Calculated properties

With r²SCAN, we obtain for a (101̄5) slab of zirconium tantalum nitride (Zr₃Ta₂N₄) (space group P6₃/mmc) a surface energy of 2.2 J/m².

Calculations on Ag₂CuPSe₄ (space group I4̄) with HSE06 yield a theoretical least direct gap of 1.41 eV, a theoretical band gap with spin-orbit coupling of 1.34 eV, a density of 5.49 g/cm³ and an energy above competing phases of 9 meV/atom.

Calculations on BaSi2O5 (space group P21/c) with r²SCAN yield a volume of 12 Å³ per atom. When BaSi2O5 (Pnma) is measured, the volume is 15.05 Å³/atom (diffraction).

Calculations on monoclinic Ag₃VO₄ with r²SCAN (remark: no self-trapped carrier was found) yield an electron self-trapping energy of 0.00 eV.

With HSE06, we obtain for HfGeO₄ (space group I4₁/a) a theoretical band gap of 6.2 eV.

Calculations on the Pt-Be compound PtBe₁₂ (space group I4/mmm) with r²SCAN yield a bulk modulus of 138 GPa.

Calculations on InAlI3 (space group P21/c) with r²SCAN yield a theoretical band gap of 2.8 eV.

With r²SCAN, we obtain for Hf₄AsN₄Te (space group P2/m) a theoretical band gap of 0.0 eV.